Calculated properties

GGA-PBEsol run on orthorhombic ZrMnSi (zirconium manganese silicide) [Pnma] finished: net magnetic moment μ = 0.00 Bohr magnetons per atom
r²SCAN+rVV10 run on monoclinic Au₅SbS₄ [P2₁/c] finished: net magnetic moment μ = 0.00 Bohr magnetons per atom
r²SCAN run on tetragonal Zn₃CrN₄ (zinc chromium nitride) [I4̄2m] finished: net magnetic moment μ = 0.00 Bohr magnetons per atom
r²SCAN+U run on monoclinic ZnSc₂CrO₆ (zinc scandium chromium oxide) [C2/c] finished: net magnetic moment μ = 0.20 Bohr magnetons per atom
r²SCAN run on Lu2TaMnC3 [Cm] finished: net magnetic moment μ = 0.00 Bohr magnetons per atom
r²SCAN run on hexagonal intermetallic Ru₃Pt₃Ga [P6₃/m] finished: net magnetic moment μ = 0.00 Bohr magnetons per atom
r²SCAN run on Fe3Co2Rh3 [R-3m] finished: net magnetic moment μ = 2.07 Bohr magnetons per atom
HSE run on BiOsO4 [Cmcm] finished: net magnetic moment μ = 0.00 Bohr magnetons per atom
r²SCAN run on tetragonal BaSrIn₂Se₅ (barium strontium indium selenide) [I4/mcm] finished: net magnetic moment μ = 0.00 Bohr magnetons per atom
HSE run on orthorhombic CsFeO₂ (cesium iron oxide) [Cmce] finished: net magnetic moment μ = 0.00 Bohr magnetons per atom
r²SCAN run on monoclinic Be₄ScC₂N [P2₁/m] finished: net magnetic moment μ = 0.00 Bohr magnetons per atom
r²SCAN run on orthorhombic intermetallic LaHfFe₂ [Pmm2] (remark: the magnetic order is undecided) finished: net magnetic moment μ = 0.95 Bohr magnetons per atom
OFR2 run on L10 PtNi finished: net magnetic moment μ = 0.53 Bohr magnetons per atom; vs observed: Ni0.5Pt0.5 (alloy, Fm-3m): saturation moment per atom 0.22 μB (average moment per atom)
r²SCAN run on orthorhombic HfBe₂B₁₀ (hafnium beryllium boride) [Cmce] finished: net magnetic moment μ = 0.00 Bohr magnetons per atom
optB88-vdW run on monoclinic BaTi₂Te₄ (barium titanium telluride) [P2/m] (remark: the magnetic order is undecided) finished: net magnetic moment μ = 0.26 Bohr magnetons per atom
r²SCAN run on Sr3Tc4O12 [R-3m] finished: net magnetic moment μ = 0.00 Bohr magnetons per atom